Calculated properties

* ordered SnS0.8Se0.2 (space group R-3m, No. 166): PET-OMAD-S (machine-learned potential) shear modulus (Hill average) 24.74 GPa, Young's modulus (Hill average) 65.18 GPa, elastic constant C11 92.54 GPa, elastic constant C12 34.88 GPa, elastic constant C13 51.58 GPa, elastic constant C33 73.92 GPa
* InAlRbCsO4 (space group P2/m, No. 10): PBEsol shear modulus (Hill average) 49.24 GPa, Young's modulus (Hill average) 127.8 GPa, Poisson's ratio (Hill average) 0.298, longitudinal speed of sound in a polycrystal 5.319 km/s, transverse speed of sound in a polycrystal 2.853 km/s
* ZnSn2BeTe4 (space group C2/m, No. 12): PET-MAD-S 1.6 (machine-learned potential) shear modulus (Hill average) 21.91 GPa, Young's modulus (Hill average) 57.13 GPa, Poisson's ratio (Hill average) 0.303, longitudinal speed of sound in a polycrystal 3.466 km/s, transverse speed of sound in a polycrystal 1.841 km/s, elastic Debye temperature 205.7 K
* MgSiAs2 (space group Pna21): MACE-MPA-0 (machine-learned potential) shear modulus (Hill average) 23.51 GPa, Young's modulus (Hill average) 63.03 GPa, Poisson's ratio (Hill average) 0.341, longitudinal speed of sound in a polycrystal 5.300 km/s, transverse speed of sound in a polycrystal 2.607 km/s, elastic Debye temperature 301.0 K
* Al3Ga3Te2SeS3 (space group P31m, No. 157): LDA shear modulus (Hill average) 16.94 GPa, Young's modulus (Hill average) 42.81 GPa, highest zone-centre vibration of the computed cell 416.9 cm⁻¹, energy of mixing from GaAlTeS and GaAlSeS in the P3m1 structure -1.753 meV/atom, Poisson's ratio (Hill average) 0.264
* InHg2AgTe4 (space group I-42m, No. 121): PBEsol shear modulus (Hill average) 14.24 GPa, Young's modulus (Hill average) 38.51 GPa, elastic constant C11 54.47 GPa, elastic constant C12 37.69 GPa, elastic constant C13 37.78 GPa, elastic constant C33 54.06 GPa
* Cu3Ni2Zn (space group P6/mmm, No. 191): HSE06 shear modulus (Hill average) 52.82 GPa, Young's modulus (Hill average) 139.1 GPa, elastic constant C11 195.9 GPa, elastic constant C12 102.2 GPa, elastic constant C13 73.34 GPa, elastic constant C33 249.8 GPa
* LiBeZrAu (space group F-43m): PET-MAD-S 1.6 (machine-learned potential) shear modulus (Hill average) 19.77 GPa, Young's modulus (Hill average) 56.06 GPa, elastic constant C11 128.1 GPa, elastic constant C12 106.5 GPa, elastic constant C44 29.67 GPa, Poisson's ratio (Hill average) 0.418
* YNa3P2O8 (space group C2/m, No. 12): PBEsol shear modulus (Hill average) 33.97 GPa, Young's modulus (Hill average) 86.54 GPa, Poisson's ratio (Hill average) 0.274, longitudinal speed of sound in a polycrystal 5.748 km/s, transverse speed of sound in a polycrystal 3.207 km/s
* AgPtZrMg (space group F-43m, No. 216): SevenNet-0 (machine-learned potential) shear modulus (Hill average) 21.31 GPa, Young's modulus (Hill average) 60.42 GPa, elastic constant C11 137.2 GPa, elastic constant C12 114.1 GPa, elastic constant C44 32.10 GPa, Poisson's ratio (Hill average) 0.417
* GaAl3PSb3 (space group Amm2, No. 38): MACE-MPA-0 (machine-learned potential) shear modulus (Hill average) 27.25 GPa, Young's modulus (Hill average) 70.25 GPa, highest zone-centre vibration of the computed cell 375.2 cm⁻¹, Poisson's ratio (Hill average) 0.289, Vickers hardness (empirical estimate) 4.115 GPa, longitudinal speed of sound in a polycrystal 4.710 km/s
* AlSc2O (space group P6_3/mmc, No. 194): MACE-MPA-0 (machine-learned potential) shear modulus (Hill average) 68.43 GPa, Young's modulus (Hill average) 170.0 GPa, elastic constant C11 192.6 GPa, elastic constant C12 67.88 GPa, elastic constant C13 71.13 GPa, elastic constant C33 183.4 GPa
* AuNi5 (space group P4/mmm, No. 123): EAM (force field) shear modulus (Hill average) 54.88 GPa, Young's modulus (Hill average) 146.8 GPa, elastic constant C11 245.1 GPa, elastic constant C12 87.52 GPa, elastic constant C13 131.6 GPa, elastic constant C33 172.2 GPa
* ScPSe (space group I4/mmm, No. 139): PET-OMat-S (machine-learned potential) shear modulus (Hill average) 50.52 GPa, Young's modulus (Hill average) 124.8 GPa, elastic constant C11 175.9 GPa, elastic constant C12 51.62 GPa, elastic constant C13 55.98 GPa, elastic constant C33 79.73 GPa
* Nb2PtPd (space group P4/mmm): PET-OMat-S (machine-learned potential) shear modulus (Hill average) 97.86 GPa, Young's modulus (Hill average) 253.0 GPa, elastic constant C11 270.0 GPa, elastic constant C12 194.5 GPa, elastic constant C13 135.8 GPa, elastic constant C33 360.1 GPa
* Ba3SiO5 (space group P-43m, No. 215): rigid-ion Morse (force field) shear modulus (Hill average) 29.86 GPa, Young's modulus (Hill average) 76.84 GPa, elastic constant C11 88.81 GPa, elastic constant C12 45.56 GPa, elastic constant C44 37.08 GPa, Poisson's ratio (Hill average) 0.286
* IrTi (space group Cmcm, No. 63): MACE-MPA-0 (machine-learned potential) shear modulus (Hill average) 81.57 GPa, Young's modulus (Hill average) 218.9 GPa, energy relative to the Cmmm structure -5.09 meV/atom, Poisson's ratio (Hill average) 0.342, longitudinal speed of sound in a polycrystal 5.046 km/s, transverse speed of sound in a polycrystal 2.473 km/s
* In5P4Sb (space group Cm): PET-OMAD-S (machine-learned potential) shear modulus (Hill average) 27.12 GPa, Young's modulus (Hill average) 70.41 GPa, Poisson's ratio (Hill average) 0.298, Vickers hardness (empirical estimate) 4.096 GPa, longitudinal speed of sound in a polycrystal 4.323 km/s, transverse speed of sound in a polycrystal 2.319 km/s
* rhombohedral GeSe (space group R3m): PET-OMAD-S (machine-learned potential) shear modulus (Hill average) 25.67 GPa, Young's modulus (Hill average) 63.52 GPa, elastic constant C11 97.17 GPa, elastic constant C12 27.38 GPa, elastic constant C13 29.87 GPa, elastic constant C33 36.69 GPa
* AuCa2P (space group R3m, No. 160): PET-OMAD-S (machine-learned potential) shear modulus (Hill average) 18.55 GPa, Young's modulus (Hill average) 48.38 GPa, elastic constant C11 65.67 GPa, elastic constant C12 33.58 GPa, elastic constant C13 26.88 GPa, elastic constant C33 65.14 GPa
* GaSb, under an applied pressure of 1 GPa: PET-OMAD-S (machine-learned potential) shear modulus (Hill average) 26.15 GPa, Young's modulus (Hill average) 67.32 GPa, elastic constant C11 75.22 GPa, elastic constant C12 41.48 GPa, elastic constant C44 35.08 GPa, Poisson's ratio (Hill average) 0.287 [observed: GaSb (F-43m) at ambient pressure: C11 = 88.34 GPa (single crystal, 300 K), C44 = 43.16 GPa (single crystal, 298 K); GaSb (ZnS type, F-43m) at ambient pressure: C12 = 40.4 GPa (single crystal, adiabatic); GaSb (zincblende, F-43m) at ambient pressure: shear modulus = 35.4 GPa (isotropic polycrystal average), Young's modulus = 88 GPa (isotropic polycrystal average), Poisson's ratio = 0.31]
* LiC2N3 (space group Cmcm, No. 63): MACE-MPA-0+D3(BJ) (machine-learned potential) shear modulus (Hill average) 18.05 GPa, Young's modulus (Hill average) 45.84 GPa, Poisson's ratio (Hill average) 0.270
* Ga3Au6Nb2Ta (space group Cmmm, No. 65): MACE-MPA-0 (machine-learned potential) shear modulus (Hill average) 19.94 GPa, Young's modulus (Hill average) 56.79 GPa, highest zone-centre vibration of the computed cell 173.7 cm⁻¹, energy of mixing from NbAu2Ga and TaAu2Ga in the P4/mmm structure 1.688 meV/atom, Poisson's ratio (Hill average) 0.424, longitudinal speed of sound in a polycrystal 3.267 km/s
* Y2S2Te (space group P-3m1): MACE-MPA-0 (machine-learned potential) shear modulus (Hill average) 24.93 GPa, Young's modulus (Hill average) 65.98 GPa, elastic constant C11 94.12 GPa, elastic constant C12 51.56 GPa, elastic constant C13 45.31 GPa, elastic constant C33 88.51 GPa